Simulation summary

rhombohedral ordered Al$_{0.5}$In$_{0.5}$ in R$\bar{3}$m by PBEsol => ΔH$_{f}$ 0.17 eV atom⁻¹
cubic AuGaAl in F$\bar{4}$3m by PBE => density of electronic states g(E) within roughly 0.2 eV on either side of the Fermi level 0.295 states/eV per atom, ⟨v$_{F}$⟩ 11.39 10⁵ m/s, VRH shear modulus G 27.46 GPa, Young's modulus E in the Hill approximation 74.82 GPa, C11 112.7 GPa, C12 79.33 GPa
SiGe in P-6m2, -2% uniaxial strain along [11-20] by GFN1-xTB (tight binding) (remark: without LO-TO splitting) => top zone-centre optical mode 383 cm⁻¹ [experiment: Si0.5Ge0.5 (diamond-type random alloy, Fd-3m): highest zone-centre phonon = 490 cm⁻¹ (film, 300 K, Raman scattering)]
RuIrGa2 in P4/mmm by LDA => mass density 13.55 g/cm3, mean distance to the closest neighbouring atom 2.569 angstrom, unit cell dimension a 2.977 angstrom, cell length c 5.983 angstrom, ⟨d⟩ from the Ir site to its 14 NNs 2.769 angstrom
VSSe, 2D slab by LDA (remark: doubtful) => magnetic moment 0.04 μB per atom
Au in Im-3m by PBE => cell volume per atom 18.0 Å³/atom [experiment: Au (Fm-3m): volume = 16.96 Å³/atom (diffraction)]
rhombohedral Bi$_{2}$FeAlO$_{6}$ in R$\bar{3}$, -1% biaxial strain in the (0001) plane by LDA+U => cell volume per atom 11.0 Å³/atom
trigonal CaGa$_{2}$Si$_{2}$O$_{8}$ in P$\bar{3}$c1 by PBE => effective mass of electrons 0.45 m_e
MgCdSn2O6 in R3, at 10 GPa by MACE-MPA-0 (machine-learned potential) => cell volume per atom 11.7 Å³/atom
alpha-cesium lead chloride by PBE+D3 => directional harmonic mean hole mass ⟨1/m$_{h}$*⟩⁻¹ 0.178 m_e
monoclinic Mg$_{2}$Hg$_{2}$Se$_{3}$Te in Pm by HSEsol => theoretical smallest direct gap 0.909 eV
trigonal TaW$_{2}$MoSe$_{8}$ in P3m1, -2.4% biaxial strain in the (0001) plane by PBE+D3(BJ) => cell volume per atom 19.4 Å³/atom
monoclinic Mg$_{2}$GeSiN$_{4}$ in P2$_{1}$ by HSE06@PBE => theoretical bandgap energy 4.86 eV
InGa5N6 in Cm, +2% biaxial strain in the (001) plane, other dimensions held by PBE => directional harmonic mean hole mass ⟨1/m$_{h}$*⟩⁻¹ 0.288 m_e, strain energy E$_{s}$ 10.85 meV per atom, average in-plane normal stress (+ tensile, − compressive) 6.843 GPa
trigonal HfZrS$_{3}$Se in P3m1 by MACE-MPA-0+D3(BJ) (machine-learned potential) => C44 7.97 GPa
tetragonal TaNbCN in P4/mmm, -2.4% biaxial strain in the (001) plane by r²SCAN => density of electronic states g(E) within roughly 0.2 eV on either side of the Fermi level 0.346 states/eV per atom, ⟨v$_{F}$⟩ 9.289 10⁵ m/s, strain energy E$_{s}$ 34.44 meV per atom, average in-plane normal stress (+ tensile, − compressive) -22.19 GPa